crystal, symmetry, case, functional, remark, calculated band gap [eV], expt.
LiNbO8Ta2, "C2, monoclinic", -, r²SCAN, -, 3.76, -
Cl6KMgP, "P312, trigonal", -, PBEsol0, -, 4.77, -
GaIn2P2Sb, "I-4m2, tetragonal", pressure: 1 GPa, GW (G0W0 from HSE06), -, 1.03, -
La4S2SeSn, "I-4m2, tetragonal", -, GGA-PBEsol, -, 0.00, -
O6Rb2SnTe, "R3, rhombohedral", -, r²SCAN+D3(BJ), -, 3.19, -
B19 PtV, -, [001] axis strained uniaxially by +4.5%, r²SCAN, -, 0.00, -
Mg5Sr, "P6/mmm, hexagonal", -, mBEEF, -, 0.00, -
SnGe, P-3m1, "+1.6% biaxial strain in the (0001) plane, other dimensions held", HSE, -, 0.00, -
Ti3S4Te2, P3m1, -, DFT-LDA, -, 0.00, -
Ba2Cu2SSeTe, "Cm, monoclinic", "+2% (001) biaxial strain, out-of-plane dimension fixed", M06-2X, -, 4.08, -
4H-S2Sn, -, -, rev-vdW-DF2, -, 0.99, "band gap 2.22 eV (4-layer polytype, optical absorption)"
Bi2CoO6, "P-31m, trigonal", [0001] axis strained uniaxially by +1.6%, HSE, doubtful, 1.10, -
SbTe2Y3, "Immm, orthorhombic", -, HSEsol, -, 0.00, -
As2MgPbSn, "Cm, monoclinic", -, OFR2, -, 0.00, -
wurtzite BeO, "P6_3mc, hexagonal", [1-100] axis strained uniaxially by -1%, GW (G0W0 from HSE06), -, 11.27, "unstrained BeO (wurtzite, P63mc): band gap 10.6 eV"
Rb2KTcO4, I-4, at 7.5 GPa, HLE16, -, 0.81, -
As2Ba2Cd2O, "I4/mmm, tetragonal", cell parameters taken from Ba2Mg2As2O, HSE, doubtful, 0.24, -
TiNb2Cr, P4/mmm, -, rSCAN, -, 0.00, -
ordered Ta0.5Nb0.5Ti0.5Hf1.5Si2, "Pm, monoclinic", -, r²SCAN, -, 0.00, -
PbSSnTe, "C2/m, monoclinic", -, HSE, -, 0.39, -
Rb3K3Hg3Te2Se, Imm2, at 4 GPa, r²SCAN+SOC, -, 1.97, -
AlAs5BGa3, "R3m, rhombohedral", -, HISS+SOC, -, 0.98, -
HRb, "R3m, rhombohedral", -, GGA-PBEsol, -, 2.79, "HRb (Fm-3m): optical gap 4.91 eV (at an unstated temperature, by optical transmission)"
AsGa6N2P3, "P3m1, trigonal", "+3% (0001) biaxial strain, out-of-plane dimension fixed", GGA-PBEsol, -, 0.00, -
Au3GeSr2, "R-3m, rhombohedral", -0.75% (0001) biaxial strain, DFT-LDA, -, 0.00, -
IrNiPtV, "Pmmm, orthorhombic", -, GGA-PBEsol, -, 0.00, -
ordered CsPbBr0.5Cl2.5, "Cm, monoclinic", -, evGW0@r²SCAN, -, 5.11, -
MgZnO2, P4/nmm, at 4 GPa, r²SCAN0, -, 5.18, Mg0.5Zn0.5O (alloy): band gap 4.5 eV (film)
O8Pb2Ti3, "C2/m, monoclinic", -, HSE, -, 3.15, -
tetragonal BaO2, "I4/mmm, tetragonal", -, HSE, -, 3.80, -
NbO4Sb, "Cmc2_1, orthorhombic", -, HSE, -, 3.32, NbO4Sb (Pna21): band gap 3.12 eV (powder)
GaLi2S4Tl, "I-4, tetragonal", -, r²SCAN, -, 2.20, -